Simulation summary

Calculations on the (11$\bar{2}$0) facet of hexagonal La$_{2}$Ni$_{2}$I (space group P$\bar{6}$m2) (slab thickness = 8.1 Å) with DFT-r2SCAN yield an electron work function of 2.96 eV.
Calculations on W3Ge2Si4 (space group Fmm2) with SevenNet-0 (machine-learned potential) yield a shear modulus (VRH average) of 56.96 GPa and a Young's modulus (Voigt–Reuss–Hill average) of 155.3 GPa.
Calculations on the Li$_{\mathrm{i}}^{0}$ defect in rhombohedral VS$_{2}$O$_{8}$ (space group R3) (33-site supercell) with r²SCAN+D3(BJ) yield a total spin magnetic moment of the cell of 4 Bohr magnetons and a largest single-site spin moment (m$_{max}$) of 1.291 Bohr magnetons.
Calculations on Au3In2Sb (space group C2/m) with DFT-PBEsol yield a D(E) averaged from about 0.2 eV below to about 0.2 eV above E$_{F}$ of 0.357 states/eV per atom.
In the lab, FeTe (P4/nmm) shows a work function of 4.43 eV (film, 10 layers, (001) face, UPS). Calculations on an isolated sheet of tetragonal iron monotelluride (space group P4/nmm) (3-layer) with rev-vdW-DF2 yield an electron work function of 4.53 eV.
Calculations on orthorhombic ordered Hf$_{0.5}$Ti$_{0.5}$S$_{2}$ (space group P2$_{1}$2$_{1}$2) with DFT (LDA) (remark: doubtful: it includes the strain energy of another functional's geometry) yield a formation energy of -1.46 eV per atom.
With DFT-PBEsol, we obtain for a neutral Ge vacancy (site 7 of 7) in Ge7C (space group P3m1) (32-atom cell, Ge-rich) an energy of formation of 2.22 eV.
Calculations on the (100) facet of orthorhombic Ga$_{2}$AlAs$_{3}$ (space group Imm2) (slab thickness = 10.1 Å) with HSE06@PBE yield an EA of 4.02 eV.
With DFT (LDA), we obtain for the (010) facet of orthorhombic TiTaGe$_{2}$ (space group Amm2) (slab thickness = 6.0 Å) an electron work function of 4.08 eV.
With DFT-PBE, we obtain for Al4Sb3As (space group P-43m) a formation energy of -0.23 eV per atom.
With r²SCAN+rVV10, we obtain for the Pt$_{\mathrm{i}}^{0}$ defect in tetragonal PtCuAl$_{4}$ (space group P4/mmm) (24-site supercell) a D(E) averaged from about 0.4 eV below to about 0.4 eV above E$_{F}$ of 0.316 states/eV per atom.
Measurements on HfTiO4 (orthorhombic alpha-PbO2 type, disordered, Pbcn) find a formation enthalpy of -2034 kJ/mol (powder, 298 K, oxide-melt solution calorimetry with tabulated oxide enthalpies). Calculations on HfTiO4 (space group P21212) with DFT-PBEsol yield a formation energy of -3.38 eV per atom.
With DFT-PBE, we obtain for the V$_{\mathrm{Fe}}^{0}$ defect (6-fold site) in rhombohedral AsFe$_{2}$SbO$_{6}$ (space group R3m) (relative to the pure elements, supercell of 30 atoms) an energy of formation of 3.96 eV.
Calculations on the Ti$_{\mathrm{Al}}$ defect in monoclinic Sc$_{2}$AlInN$_{4}$ (space group P2/m) (1 of 4 replaced) with DFT-PBEsol yield a unit-cell parameter a of 5.373 Å, a b-axis length of 3.155 Å, a unit-cell edge length c of 5.473 Å, a mean distance between the dopant and its 6 nearest neighbours of 2.170 Å and a volume change per atom of 0.385 %.
With DFT-PBE, we obtain for rhombohedral ordered Ga$_{0.5}$Al$_{0.5}$Sb (space group R3m) (remark: doubtful: it includes the strain energy of another functional's geometry) a formation energy of -0.15 eV per atom.
Calculations on a (110) slab of iron platinum (~8 Å thick) with DFT-PBEsol yield an electron work function of 5.09 eV.
Calculations on the Zn$_{\mathrm{Cu}}$ defect in tetragonal CuTi$_{2}$S$_{4}$ (space group I4$_{1}$/amd) (1 of 4 replaced) with DFT-PBE yield a ΔE$_{sub}$ of -0.30 eV.
With DFT-PBE, we obtain for the (100) facet of zhangpeishanite (BaFCl) (slab thickness = 11.1 Å) a calculated min. direct gap of 4.902 eV.
Calculations on monoclinic MgZnSi$_{2}$N$_{4}$ (space group Pc) with PET-OMAD-S (machine-learned potential) yield a cell volume per atom of 10.5 Å3/atom.
Calculations on ZrTaN2 (space group P-3m1) with DFT-PBEsol yield a unit-cell parameter a of 3.001 Å, a unit-cell edge length c of 5.839 Å, a crystal density of 10.95 g/cm^3, a mean nearest-neighbor separation of 2.235 Å and a smallest interatomic separation of 2.204 Å.
With DFT-r2SCAN, we obtain for the V$_{\mathrm{Sn}}^{0}$ defect in tetragonal stannous tungstate (space group I4$_{1}$md) (24-site supercell) a D(E) averaged from about 0.4 eV below to about 0.4 eV above E$_{F}$ of 0.366 states/eV per atom.
With r²SCAN+rVV10, we obtain for orthorhombic ordered W$_{0.5}$Mo$_{0.5}$O$_{3}$ (space group Pmn2$_{1}$) a calculated E$_{g}$ of 1.72 eV.
With DFT-PBE, we obtain for the (010) facet of orthorhombic ordered Ga$_{0.5}$Al$_{0.5}$P (space group Pmc2$_{1}$) (slab thickness = 13.4 Å) a mean nearest-neighbor separation of 2.346 Å, a film thickness t from the outermost nuclear positions of 11.60 Å and a smallest interatomic separation of 2.261 Å.
Experimentally, bulk CaCl2 (Pnnm) has a band gap of 10.5 eV (single crystal, XPS and quantum yield). With revPBE, we obtain for the (311) facet of cubic calcium chloride (space group Fm$\bar{3}$m) (slab thickness = 10.0 Å) a calculated min. direct gap of 5.471 eV.
With DFT-PBEsol, we obtain for the (001) facet of monoclinic WMoC (space group P2$_{1}$/c) (slab thickness = 6.0 Å) a D(E) averaged from about 0.2 eV below to about 0.2 eV above E$_{F}$ of 0.728 states/eV per atom.
With SevenNet-l3i5 (machine-learned potential), we obtain for In3GaSb4 (space group P-43m) a longitudinal wave velocity of the polycrystalline aggregate of 3.146 km/s, a transverse sound velocity v$_{t}$ of the polycrystalline aggregate of 1.576 km/s and a Debye temperature (elastic) of 161.1 K.
Measurements on undoped NaI (Fm-3m) find a band gap of 5.8 eV. With HSE06@PBE, we obtain for the Li$_{\mathrm{Na}}$ defect in rock-salt sodium iodide (1 of 16 replaced) a calculated widest DOS gap near the Fermi level E$_{F}$ of 4.648 eV and a calculated energy gap between occupied and unoccupied states of 4.648 eV.
In experiments on Ru2Si (Pnma), the density is 9.75 g/cm³ (orthorhombic). Calculations on orthorhombic Ru$_{2}$Si (space group Pnma) with DFT-r2SCAN yield a unit-cell parameter a of 5.264 Å, a b-axis length of 4.006 Å, a unit-cell edge length c of 7.389 Å, a crystal density of 9.814 g/cm^3, a mean nearest-neighbor separation of 2.443 Å and a smallest interatomic separation of 2.440 Å.
Experiment gives TiN (Fm-3m) a work function of 4.7 eV. With rev-vdW-DF2, we obtain for the (110) facet of titanium mononitride (slab thickness = 7.4 Å) an electron work function of 3.38 eV.
Calculations on the Ge$_{\mathrm{Al}}$ defect (next to 5 Al and 6 Cu) in triclinic AlCu (space group P$\bar{1}$) (1 of 15 replaced) with DFT-PBE (remark: doubtful: it includes the strain energy of another functional's geometry) yield a ΔE$_{sub}$ of 0.84 eV.
As measured, CaIn2P2 (P63/mmc) has a volume of 24.39 Å³/atom (90 K, diffraction). Calculations on CaIn2P2 (space group P63/mmc) with SevenNet-0+D3(BJ) (machine-learned potential) yield a cell volume per atom of 24.4 Å3/atom.
With DFT-PBEsol, we obtain for the (11-20) surface of InAlAsSb (space group P3m1) (6.5 Å film) a calculated min. direct gap of 1.041 eV.